LaAg3(CN)6·3H2O (P63/mcm): calculated and measured properties

Volume: calculated: r2SCAN+rVV10 13.73 Å³/atom | expt.: 14.81 Å³/atom (213 K, diffraction)